SevenNet-0 (machine-learned potential) predicts that Co4Ni5 [I4/mmm, No. 139] has a formation energy of 0.03 eV per atom.
GGA-PBEsol gives Fe5Sn [P-3m1, No. 164] ((0001) in-plane biaxial strain of -1.5%) a lattice constant a of 4.024 Å, a lattice constant c of 5.214 Å, a density of 9.039 g/cm³, a mean distance to the nearest neighbour of 2.424 Å, a shortest distance from Fe to its first shell of neighbours of 2.375 Å and a longest distance from Fe to its first shell of neighbours of 2.907 Å.
HSE06 predicts that Sr2Cu2ZnO2S2 [I4/mmm, No. 139] has a volume of 15.9 Å³ per atom.
HSE12 predicts that Cr3C2 [Cmcm, No. 63] (under uniaxial strain of -1.2% in the [010] direction) has a theoretical band gap of 0.00 eV. Measurements on unstrained Cr3C2 (Pnma) find a band gap of 0 eV (metallic, no gap).
r²SCAN predicts that Sr2BiI [R-3m, No. 166] has an elastic constant C13 of 13.76 GPa, an elastic constant C33 of 30.99 GPa, an elastic constant C44 of 13.32 GPa, a Poisson's ratio (Hill average) of 0.249, a longitudinal speed of sound in a polycrystal of 2.811 km/s and a transverse speed of sound in a polycrystal of 1.624 km/s.
r2SCAN+D3(BJ) gives LaSe5 [Cmcm, No. 63] a density of 5.112 g/cm³, a mean distance to the nearest neighbour of 2.657 Å, a lattice constant a of 4.061 Å, a lattice constant b of 15.73 Å, a lattice constant c of 10.86 Å and a mean distance from the La site to its 8 nearest neighbours of 3.045 Å.
r2SCAN+rVV10 predicts that MgPd5Ag2 [I4/mmm] has a formation energy of -0.26 eV per atom.
LDA gives Al3P2As [P3m1, No. 156] (remark: without LO-TO splitting) a highest zone-center phonon frequency of 440 cm⁻¹.
PET-MAD-S 1.6 (machine-learned potential) gives In2Ga2Al2SbN5 [C2, No. 5] a shear modulus (Hill average) of 56.46 GPa, a Young's modulus (Hill average) of 148.1 GPa, a Poisson's ratio (Hill average) of 0.311, a longitudinal speed of sound in a polycrystal of 5.954 km/s, a transverse speed of sound in a polycrystal of 3.118 km/s and an elastic Debye temperature of 424.4 K.
PBEsol0 predicts that Sr2MnWO6 [P21/c, No. 14] (remark: not the ground state) has a largest spin moment on one atom of 4.395 μB. Measurements on it find an ordered moment of 4.54 μB (for Mn, 2.4 K, neutron powder diffraction).
PET-OMat-S (machine-learned potential) predicts that Mn3Pt7 [C2/m, No. 12] (under uniaxial strain of -1% in the [010] direction) has a volume of 15.1 Å³ per atom.
r2SCAN+SOC predicts that Sn4C2TeSe [P-6m2, No. 187] (under 9 GPa pressure) has a theoretical band gap of 0.00 eV.
sX-LDA predicts that RbVCl6 [C2/m, No. 12] (remark: doubtful) has a mean electron effective mass of 2.15 electron masses.
GGA-PBEsol gives MgGa2 [I4/mmm, No. 139] a formation energy of -0.08 eV per atom. As measured, MgGa2 (phase not stated) has a formation enthalpy of -34.2 kJ/mol, or -0.11815 eV/atom (referred to solid Mg and solid Ga).
r²SCAN predicts that Ag4TeSeS6 [P1, No. 1] has a formation energy of -0.06 eV per atom.
LDA predicts that a two-dimensional crystal of As5P (in-plane εxx = εyy = +3%) (remark: without LO-TO splitting) has a highest zone-center phonon frequency of 364 cm⁻¹.
rev-vdW-DF2 predicts that MoSn3S7Te [P3m1] has a theoretical band gap of 0.00 eV.
GGA-PBEsol predicts that Cd5SnS5Se [Pm, No. 6] (fixed Pb5SnS5Se cell) has a mean distance to the nearest neighbour of 2.565 Å and a mean distance from the Cd site to its 6 nearest neighbours of 2.929 Å.
r2SCAN0 predicts that B4NP2As [P3m1, No. 156] (under 10 GPa pressure) (remark: doubtful) has a theoretical band gap of 1.37 eV.
PBEsol+SOC gives Rh5Au [P4/mmm, No. 123] (fixed Rh5Ni cell) a density of states within about 0.2 eV of the Fermi level of 1.182 states/eV per atom.
PBEsol+DMFT predicts that Mo2CrRuN4 [P-3m1] has a largest lasting moment of a d shell in the paramagnet of 0.959 μB, a largest instantaneous moment of a d shell of 2.122 μB and a mass enhancement of the quasiparticles of 1.557.
r²SCAN predicts that Mg2SnCdSe4 [C2/m, No. 12] ((010) in-plane biaxial strain of +0.75%) has a volume of 23.1 Å³ per atom.
SCAN predicts that Ba2MnO3 [P-3m1, No. 164] (under 8 GPa pressure) has a largest spin moment on one atom of 4.515 μB.
MEAM (force field) predicts that MnFeCo3Ni3 [C2/m, No. 12] has a volume of 11.3 Å³ per atom.